Calculated properties

| Formula | Symmetry | System | Functional | Result | experiment |
|---|---|---|---|---|---|
| orthorhombic SbNS2Cl6 | #71 | 4 GPa | DD-RSH-CAM | theoretical direct band gap 3.143 eV | - |
| monoclinic C2HgN2Se2 | #12 | - | B1WC | theoretical direct band gap 3.116 eV | - |
| orthorhombic CsSr2BiO5 | #71 | - | DD-RSH-CAM | theoretical direct band gap 4.316 eV | - |
| tetragonal MgGeP2 | #122 | biaxially strained by +3% in the (001) plane, cell otherwise fixed | SCAN | theoretical direct band gap 1.702 eV | unstrained MgGeP2 (sphalerite, F-43m): band gap = 2.0 eV |
| orthorhombic TlPbIBr2 | #36 | same cell size and shape as CsPbIBr2 | optPBE-vdW | theoretical direct band gap 2.667 eV | - |
| rhombohedral ordered In0.5Al0.5Sb | #160 | - | r²SCAN | theoretical direct band gap 0.844 eV | - |
| triclinic SnPbCd2Br4I4 | #2 | - | HSE | theoretical direct band gap 3.241 eV; directionally averaged hole effective mass (harmonic mean) 1.089 m_e | - |
| HgI | I4/mmm | at 1 GPa | evGW@r2SCAN | theoretical direct band gap 3.176 eV | - |
| CO2-III | Cmce | - | r2SCAN+D3(BJ) | theoretical direct band gap 7.818 eV | - |
| triclinic C4H8N10O8 | #2 | - | HSEsol | theoretical direct band gap 3.791 eV | - |
| orthorhombic Cd3PbS3Se | #38 | - | HSE | theoretical direct band gap 2.455 eV; directionally averaged hole effective mass (harmonic mean) 0.865 m_e; median ħω of optical transitions 5.981 eV | - |
| monoclinic AgGaOS | #14 | - | M06-HF | theoretical direct band gap 7.298 eV; median ħω of optical transitions 13.15 eV | - |
| tetragonal SNF | #114 | - | vdW-DF2 | theoretical direct band gap 2.639 eV | - |
| double perovskite Ca2LaNbO6 | - | +1% strain along [001], no Poisson relaxation | revTPSS | theoretical direct band gap 3.514 eV | - |
| Ca2ZrTiN4 | P4mm | - | GGA-PBEsol | theoretical direct band gap 0.941 eV | - |
| tetragonal BaF2 | #129 | -1.5% uniaxial strain parallel to [110] | HSE | theoretical direct band gap 8.475 eV; total energy per atom referenced to zero strain 0.460 meV/atom; applied uniaxial stress (σ > 0 for tension) -0.549 GPa | unstrained BaF2 (fluorite, Fm-3m): smallest direct gap = 11.0 eV (single crystal, Γ15-Γ1 interband transition, above exciton peak, reflection spectra) |
| monoclinic Ga2Si2O7 | #12 | -1.2% uniaxial strain parallel to [001] | HSE | theoretical direct band gap 5.689 eV | - |
| cubic MgTiIrAl | #216 | - | HSE | theoretical direct band gap 1.874 eV; directionally averaged hole effective mass (harmonic mean) 0.692 m_e; VRH shear modulus G 84.02 GPa; VRH-averaged elastic modulus E 215.8 GPa; C11 225.6 GPa; C12 137.5 GPa | - |
| pyrochlore Sc2Si2O7 | - | under +4.5% shear between [001] and [110] | HSE03 | theoretical direct band gap 5.392 eV | - |
| trigonal NaLiZnS2 | #156 | same cell size and shape as NaLiZnSe2 | HSE | theoretical direct band gap 2.623 eV; directionally averaged hole effective mass (harmonic mean) 0.752 m_e | unstrained NaLiZnS2 (alloy, P-3m1): band gap = 3.41 eV (UV-Vis transmission) |
| C8H6Se2 | P21/c | - | HSE06+D3(BJ) | theoretical direct band gap 3.288 eV | - |
| rock-salt BaS | - | biaxially strained by +2.4% in the (111) plane, cell otherwise fixed | GGA-PBEsol | theoretical direct band gap 2.212 eV | unstrained BaS (NaCl type, Fm-3m): smallest direct gap = 3.94 eV (single crystal, 2 K, direct gap at X point) |
| TiW2S8 | P-3m1 | on the lattice of HfW2S8 | HSE06+D3(BJ) | theoretical direct band gap 0.835 eV | - |
| hexagonal NaInAsH | #186 | - | TPSSh | theoretical direct band gap 1.523 eV | - |